As measured, unstrained Nb2O5 (C2/c) has a volume of 11.91 Å³/atom (diffraction). According to DFT (PBE), Nb2O5 (Pbam) (+0.75% biaxial strain in the (001) plane) has an average volume per atom of 18 Å^3/atom.
At the SevenNet-l3i5 (machine-learned potential) level, LaCo3B4O12 (R32, No. 155) shows an average volume per atom of 10 Å^3/atom.
According to DFT (PBEsol), CdZn4S5 (R3m, No. 160) (ε_[0001] = +1.5%, uniaxial) has a lattice parameter along the a axis of 3.826 Å, a c-axis length of 48.31 Å, a theoretical density of 4.345 g/cc, a mean NN distance of 2.348 Å, a distance from cadmium to the closest atom in its first coordination shell of 2.475 Å and a distance from cadmium to the furthest atom in its first coordination sphere of 2.523 Å.
According to SevenNet-l3i5 (machine-learned potential), Mn4Te3Se (Pm-3m) (remark: not the ground state) has an isotropic shear modulus μ (Hill approximation) of 22.21 GPa, a VRH-averaged elastic modulus E of 55.15 GPa, a single-crystal elastic constant C11 of 67.56 GPa, a single-crystal elastic constant C12 of 19.59 GPa and a single-crystal elastic constant C44 of 21.10 GPa.
At the DFT (PBEsol) level, MgSnTe2 (P4/mmm, No. 123) shows a calculated Eg of 0.0 eV.
At the SCAN level, SnZnSi2O6 (C2/c) (remark: doubtful: it includes the strain energy of another functional's geometry) shows a formation energy from the elements of -2.4 eV atom⁻¹.
According to MS2, 211 MAX phase V2AlC has a density of states within about 0.2 eV of the Fermi energy of 0.555 states/eV per atom.
At the PBE+D3(BJ) level, RbLuAsI (R3m, No. 160) shows a Debye temperature from elastic constants of 181.2 K.
According to DFT (PBE), Tb2Mn3Ni9As7 (P-6, No. 174) has a lattice parameter along the a axis of 9.467 Å and a c-axis length of 3.837 Å.
At the PET-OMAD-S (machine-learned potential) level, SrBiO2I (Cmcm, No. 63) (ε_[100] = -1%, uniaxial) shows an energy difference ΔE with respect to the unstrained lattice of 0.579 meV/atom and a uniaxial stress σ (positive in tension) of -0.835 GPa.
At the DFT (PBE) level, spinel CoRh2O4 (-2.25% (001) biaxial strain) shows a theoretical density of 7.102 g/cc, a mean NN distance of 1.988 Å, a distance from cobalt to the closest atom in its first coordination shell of 1.961 Å, a distance from cobalt to the furthest atom in its first coordination sphere of 1.961 Å and an εzz (z normal to the (001) plane) of 2.498 %.
According to DFT (PBE), GaAl2N3 (Cm, No. 8) (-0.5% (001) biaxial strain) has a hole effective mass mh* harmonically averaged over directions of 0.656 m_e, an energy difference ΔE with respect to the unstrained lattice of 0.680 meV/atom and an average in-plane stress (σxx + σyy)/2 (tensile > 0) of -1.878 GPa.
Experimentally, CsScCl3 (P63/mmc) has a volume of 28.28 Å³/atom (diffraction). At the DFT (PBE) level, CsScCl3 (P63/mmc, No. 194) shows an average volume per atom of 30 Å^3/atom.
At the PET-MAD-S 1.6+D3(BJ) (machine-learned potential) level, Ga2AlSb3 (Imm2, No. 44) (at 1.5 gigapascals) shows a wavenumber of the lowest-lying optical phonon at the Brillouin zone centre (negative if imaginary) of 55.46 cm⁻¹.
According to DFT (PBEsol), BaSrZr2O6 (Imm2, No. 44) (using the BaSrTi2O6 cell parameters) has a calculated direct band gap of 3.787 eV.
According to AM05, Ba3ZrTi2O9 (P4mm) (at 15 GPa) has an average electron effective mass of 0.59 m_e.